formula  symmetry  case  method  remark  result  lab value
MnCoS2  R-3m  +2% uniaxial strain along [0001]  LDA  -  density of states within about 0.2 eV of the Fermi level 0.797 states/eV per atom; mean Fermi velocity 2.831 10⁵ m/s; spin polarisation near the Fermi level -47.03 %; largest spin moment on one atom 3.671 μB  -
Cd5 Hg1 Te6  #12  P = 2 GPa  PBE  doubtful  density of states within about 0.4 eV of the Fermi level 0.262 states/eV per atom  -
Ag1 Au2 Pd1  #187  -  SevenNet-l3i5 (machine-learned potential)  without LO-TO splitting  highest zone-center phonon frequency 165 cm-1  -
Fe2 Ga2 O9 Sb2  #55  -  PBE+U  -  largest spin moment on one atom 4.300 μB  -
Ge1 O1  #129  P = 1 GPa  LDA  -  volume 12.8 Å³/atom  -
Hf2 S2 Se1 Te1  #8  [010]–[100] shear strain: +2.25%  rev-vdW-DF2  -  density of states within about 0.4 eV of the Fermi level 0.185 states/eV per atom; energy relative to the unstrained cell 0.567 meV/atom; shear stress 0.331 GPa  -
Al1 F6 Li1 Mg1  #149  -  r2SCAN+D3(BJ)  doubtful  hole mass (harmonic mean over directions) 2.394 m_e  -
Co2 Ir1 Rh1  #8  +2% [010] uniaxial strain, lateral dimensions fixed  optB88-vdW  -  net magnetic moment 0.63 μB/atom  -
WMoAl10  P312  +1% biaxial strain in the (0001) plane  MACE-MPA-0 (machine-learned potential)  -  volume 15.4 Å³/atom  -
AgInSTe  C2  C2 order  MACE-MPA-0+D3(BJ) (machine-learned potential)  -  shear modulus (Hill average) 9.83 GPa; Young's modulus (Hill average) 27.41 GPa; highest zone-centre vibration of the computed cell 285.0 cm⁻¹; energy relative to the I212121 order 7.525 meV/atom; Poisson's ratio (Hill average) 0.395; longitudinal speed of sound in a polycrystal 3.186 km/s  -
La1 Si8 Sr3  #155  -  r²SCAN  -  computed band gap 0.00 eV  -
C5 Nb2 Ta3  #12  +2% [010] uniaxial strain, lateral dimensions fixed  PET-OMAD-S (machine-learned potential)  -  energy relative to the unstrained cell 6.163 meV/atom; uniaxial stress, positive in tension 8.968 GPa  -
Pb2 S1 Se1  -  ultrathin sheet  HSE06  -  computed band gap 1.81 eV  -
Ge1 O6 Si2  #5  ε_biax = -2% in the (001) plane  PBE  -  computed smallest direct gap 4.727 eV  -
InGa2Al5N8  P-42m  -1% biaxial strain in the (001) plane  PET-OMat-S (machine-learned potential)  -  energy relative to the unstrained cell 1.956 meV/atom; mean in-plane stress, positive in tension -2.701 GPa  -
Nb1 Se1 Te1  -  ultrathin sheet  LDA  -  density of states within about 0.2 eV of the Fermi level 1.045 states/eV per atom  -
2H-WSe2  P63/mmc  -1.5% uniaxial strain along [0001]  PBE+D3(BJ)  -  lowest optical phonon at the zone centre (negative if imaginary) 29.43 cm⁻¹; mean electronic relative permittivity 13.46; long-wavelength refractive index (mean over directions) 3.668  unstrained WSe2 (P63/mmc): refractive index 4.5 (at 589 nm, only one index listed)
Mg3Be3Zn2S8  C2/m  -  PW91  -  computed band gap 1.09 eV  -
F10 Hf1 Pb3  #47  -  PET-MAD-S 1.6 (machine-learned potential)  -  volume 13.9 Å³/atom  -
Cd1 O2 Pb1  #51  -  r2SCAN+rVV10  doubtful: it includes the strain energy of another functional's geometry  formation energy -1.18 eV/atom  -
Ga1 In1 N3 Sc1  #164  -  PET-OMAD-S (machine-learned potential)  without LO-TO splitting  highest zone-center phonon frequency 643 cm-1  -
Al1 Cu1 Ir1  #12  P = 4 GPa  r²SCAN  -  longest distance from Ir to its first shell of neighbours 2.997 Å; change in volume -1.920 %  -
Ag1 C2 Sc1  #129  -  PET-OMat-S (machine-learned potential)  -  formation energy 0.16 eV/atom  -
F1 Ni1 P1 Sn1  #123  P = 8 GPa  TPSS  -  computed band gap 0.00 eV  -
SnMoS4  -  sheet  PBE  -  work function 5.96 eV  -
Nd2O3  P-3m1  +1% biaxial strain in the (0001) plane  rigid-ion Morse (force field)  -  energy relative to the unstrained cell 1.652 meV/atom; mean in-plane stress, positive in tension 1.647 GPa  -
Mo3 S8 W1  #25  (001)-plane biaxial strain: +2.4%, cell clamped out of plane  PBE+D3(BJ)  -  hole mass (harmonic mean over directions) 0.753 m_e; energy relative to the unstrained cell 8.564 meV/atom; mean in-plane stress, positive in tension 3.310 GPa  -
omega-Nb  P6/mmm  -  PBE  -  volume 18.4 Å³/atom  Nb (Im-3m): volume 17.98 Å³/atom (diffraction)
C4 Mo1 Ta2 W1  #38  ε_biax = -3% in the (010) plane  r²SCAN  doubtful  energy relative to the unstrained cell 48.99 meV/atom  -
HfN  F-43m  -  TPSS  -  density of states within about 0.2 eV of the Fermi level 0.315 states/eV per atom  -
NbSiC2  P63mc  -  PBEsol  -  elastic constant C33 334.3 GPa; elastic constant C44 63.43 GPa  -
Al1 C3 Mo4  #194  -  r²SCAN  -  density 7.656 g/cm³; mean distance to the nearest neighbour 2.211 Å; lattice constant a 3.099 Å; lattice constant c 23.31 Å; mean distance from the Mo site to its first shell of neighbours 2.154 Å  -